{"formula": "IrPSe", "sg": "Pca21", "case": "start: HSE06", "xc": "G0W0 from HSE06", "minimum direct G0W0 band gap (HSE06 starting point) [eV]": 2.89, "minimum direct gap minus fundamental gap (G0W0 on HSE06) [eV]": 0.78}
{"formula": "cubic SnCa2", "sg": "Fm-3m", "case": "start: HSE06", "xc": "G0W0 from HSE06", "minimum direct G0W0 band gap (HSE06 starting point) [eV]": 1.60, "minimum direct gap minus fundamental gap (G0W0 on HSE06) [eV]": 0.23, "measured": "SnCa2 (PbCl2 type, Pnma): band gap = 0.9 eV"}
{"formula": "YSiTe3", "sg": "R-3", "case": "start: HSE06", "xc": "G0W0 from HSE06", "minimum direct G0W0 band gap (HSE06 starting point) [eV]": 2.32, "minimum direct gap minus fundamental gap (G0W0 on HSE06) [eV]": 0.21}
{"formula": "Rb7Br9", "sg": "P2/m", "case": "start: HSE06", "xc": "G0W0 from HSE06", "minimum direct G0W0 band gap (HSE06 starting point) [eV]": 5.29, "minimum direct gap minus fundamental gap (G0W0 on HSE06) [eV]": 0.01}
{"formula": "KSbO3", "sg": "Fd-3m", "xc": "G0W0 from HSE06", "minimum direct G0W0 band gap (HSE06 starting point) [eV]": 4.74, "minimum direct gap minus fundamental gap (G0W0 on HSE06) [eV]": 0.25}
{"formula": "CsCaBi", "sg": "P4/nmm", "case": "start: HSE06", "xc": "G0W0 from HSE06", "minimum direct G0W0 band gap (HSE06 starting point) [eV]": 2.28, "minimum direct gap minus fundamental gap (G0W0 on HSE06) [eV]": 0.13}
{"formula": "half-Heusler BiMgLi", "sg": "F-43m", "case": "start: HSE06", "xc": "G0W0 from HSE06", "minimum direct G0W0 band gap (HSE06 starting point) [eV]": 1.51, "minimum direct gap minus fundamental gap (G0W0 on HSE06) [eV]": 0.00, "measured": "band gap = 0.4 eV (antifluorite type)"}
{"formula": "PtBaF5", "sg": "P-1", "xc": "G0W0 from HSE06", "minimum direct G0W0 band gap (HSE06 starting point) [eV]": 5.82, "minimum direct gap minus fundamental gap (G0W0 on HSE06) [eV]": 0.05}
{"formula": "K2VO5F", "sg": "Pnma", "case": "start: HSE06", "xc": "G0W0 from HSE06", "minimum direct G0W0 band gap (HSE06 starting point) [eV]": 6.59, "minimum direct gap minus fundamental gap (G0W0 on HSE06) [eV]": 0.02}
{"formula": "CsKSn2O3", "sg": "R32", "case": "start: HSE06", "xc": "G0W0 from HSE06", "minimum direct G0W0 band gap (HSE06 starting point) [eV]": 2.83, "minimum direct gap minus fundamental gap (G0W0 on HSE06) [eV]": 0.04}
{"formula": "NbCs2OBr5", "sg": "I4mm", "case": "start: HSE06", "xc": "G0W0 from HSE06", "minimum direct G0W0 band gap (HSE06 starting point) [eV]": 4.10, "minimum direct gap minus fundamental gap (G0W0 on HSE06) [eV]": 0.07}
{"formula": "MoLaO4Cl", "sg": "Pc", "case": "start: HSE06", "xc": "G0W0 from HSE06", "minimum direct G0W0 band gap (HSE06 starting point) [eV]": 5.67, "minimum direct gap minus fundamental gap (G0W0 on HSE06) [eV]": 0.00}
{"formula": "Ta2O3Cl3", "sg": "P4/mmm", "case": "start: HSE06", "xc": "G0W0 from HSE06", "minimum direct G0W0 band gap (HSE06 starting point) [eV]": 3.02, "minimum direct gap minus fundamental gap (G0W0 on HSE06) [eV]": 0.08}
{"formula": "Rb2K2O(O2)", "sg": "Pmmm", "xc": "G0W0 from HSE06", "minimum direct G0W0 band gap (HSE06 starting point) [eV]": 4.33, "minimum direct gap minus fundamental gap (G0W0 on HSE06) [eV]": 0.16}
{"formula": "Ba2ZnH6", "sg": "C2", "case": "start: HSE06", "xc": "G0W0 from HSE06", "minimum direct G0W0 band gap (HSE06 starting point) [eV]": 5.52, "minimum direct gap minus fundamental gap (G0W0 on HSE06) [eV]": 0.84}
{"formula": "cotunnite-type SrH2", "sg": "Pnma", "case": "start: HSE06", "xc": "G0W0 from HSE06", "minimum direct G0W0 band gap (HSE06 starting point) [eV]": 6.33, "minimum direct gap minus fundamental gap (G0W0 on HSE06) [eV]": 0.77}
{"formula": "Cs2SiH6", "sg": "Fm-3m", "case": "start: HSE06", "xc": "G0W0 from HSE06", "minimum direct G0W0 band gap (HSE06 starting point) [eV]": 5.47, "minimum direct gap minus fundamental gap (G0W0 on HSE06) [eV]": 0.36}
{"formula": "ZrPdSrSe3", "sg": "Cmcm", "case": "start: HSE06", "xc": "G0W0 from HSE06", "minimum direct G0W0 band gap (HSE06 starting point) [eV]": 0.30, "minimum direct gap minus fundamental gap (G0W0 on HSE06) [eV]": 0.00}
{"formula": "CdLiSb", "sg": "F-43m", "case": "start: HSE06", "xc": "G0W0 from HSE06", "minimum direct G0W0 band gap (HSE06 starting point) [eV]": 1.15, "minimum direct gap minus fundamental gap (G0W0 on HSE06) [eV]": 0.00}
{"formula": "CoAcH6", "sg": "R-3m", "case": "start: HSE06", "xc": "G0W0 from HSE06", "minimum direct G0W0 band gap (HSE06 starting point) [eV]": 3.63, "minimum direct gap minus fundamental gap (G0W0 on HSE06) [eV]": 0.05}
{"formula": "ThCa2S3", "sg": "P63/mmc", "case": "start: HSE06", "xc": "G0W0 from HSE06", "minimum direct G0W0 band gap (HSE06 starting point) [eV]": 0.42, "minimum direct gap minus fundamental gap (G0W0 on HSE06) [eV]": 0.00}
{"formula": "AuAgF4", "sg": "I4/mcm", "case": "start: HSE06", "xc": "G0W0 from HSE06", "minimum direct G0W0 band gap (HSE06 starting point) [eV]": 4.00, "minimum direct gap minus fundamental gap (G0W0 on HSE06) [eV]": 0.09}
{"formula": "Cs2PbF6", "sg": "P-3m1", "xc": "G0W0 from HSE06", "minimum direct G0W0 band gap (HSE06 starting point) [eV]": 8.04, "minimum direct gap minus fundamental gap (G0W0 on HSE06) [eV]": 0.00}
{"formula": "K4TeO5", "sg": "I4", "case": "start: HSE06", "xc": "G0W0 from HSE06", "minimum direct G0W0 band gap (HSE06 starting point) [eV]": 5.22, "minimum direct gap minus fundamental gap (G0W0 on HSE06) [eV]": 0.09}
{"formula": "K2PdAs2", "sg": "Cmcm", "case": "start: HSE06", "xc": "G0W0 from HSE06", "minimum direct G0W0 band gap (HSE06 starting point) [eV]": 1.52, "minimum direct gap minus fundamental gap (G0W0 on HSE06) [eV]": 0.02}
{"formula": "MnLa2H7", "sg": "R-3m", "case": "start: HSE06", "xc": "G0W0 from HSE06", "minimum direct G0W0 band gap (HSE06 starting point) [eV]": 2.16, "minimum direct gap minus fundamental gap (G0W0 on HSE06) [eV]": 0.19}
{"formula": "Sc2HgSe4", "sg": "Fd-3m", "case": "start: HSE06", "xc": "G0W0 from HSE06", "minimum direct G0W0 band gap (HSE06 starting point) [eV]": 1.07, "minimum direct gap minus fundamental gap (G0W0 on HSE06) [eV]": 0.00}
{"formula": "ZnK3P2H", "sg": "Cm", "case": "start: HSE06", "xc": "G0W0 from HSE06", "minimum direct G0W0 band gap (HSE06 starting point) [eV]": 3.10, "minimum direct gap minus fundamental gap (G0W0 on HSE06) [eV]": 0.10}
{"formula": "ZnBaAsF", "sg": "P4/nmm", "case": "start: HSE06", "xc": "G0W0 from HSE06", "minimum direct G0W0 band gap (HSE06 starting point) [eV]": 1.57, "minimum direct gap minus fundamental gap (G0W0 on HSE06) [eV]": 0.00}
{"formula": "chalcopyrite CdGeP2", "sg": "I-42d", "case": "start: HSE06", "xc": "G0W0 from HSE06", "minimum direct G0W0 band gap (HSE06 starting point) [eV]": 1.84, "minimum direct gap minus fundamental gap (G0W0 on HSE06) [eV]": 0.00, "measured": "band gap = 1.8 eV"}